DFT results

Calculations on tetragonal Be$_2$TeS [P$\bar{4}$m2, #115] with PET-OMAD-S (machine-learned potential) yield an atomic volume of 17.9 Å^3/atom.
Calculations on B2 ruthenium aluminide with GGA-PBE yield an atomic volume of 13.5 Å^3/atom. Experimentally, RuAl (Pm-3m) has a volume of 13.39 Å³/atom (diffraction).